{"compound": "Ge2N2O", "space_group": "Cmc21, No. 36", "method": "PBEsol", "volume [A^3/atom]": 13.7, "lab value": "volume 13.68 Å³/atom (diffraction)"}
{"compound": "CoNi2Si6", "space_group": "P-3m1, No. 164", "system": "under biaxial strain of -0.75% in the (0001) plane", "method": "GFN1-xTB (tight binding)", "volume [A^3/atom]": 14.3}
{"compound": "Ni", "space_group": "Fm-3m", "system": "started as fcc", "method": "PBE", "volume [A^3/atom]": 10.9, "lab value": "volume 10.94 Å³/atom (293 K, diffraction)"}
{"compound": "LaGdO3", "space_group": "P3m1, No. 156", "system": "under biaxial strain of +2% in the (0001) plane", "method": "MACE-MPA-0 (machine-learned potential)", "volume [A^3/atom]": 15.8}
{"compound": "ordered In0.5Al0.5Bi", "space_group": "R-3m, No. 166", "method": "PBEsol", "volume [A^3/atom]": 27.8}
{"compound": "ordered In0.25Ga0.75P0.75Sb0.25", "space_group": "Pmm2, No. 25", "system": "uniaxial strain ∥ [100]: -1.2%", "method": "PET-OMat-S (machine-learned potential)", "volume [A^3/atom]": 24.0}
{"compound": "SiZrO4", "space_group": "P-4m2", "system": "at 3 GPa", "method": "WC", "volume [A^3/atom]": 9.9, "lab value": "SiZrO4 (I41/amd) at ambient pressure: volume 10.95 Å³/atom (diffraction)"}
{"compound": "PbZnS2", "space_group": "P3m1, No. 156", "method": "rev-vdW-DF2", "volume [A^3/atom]": 23.3}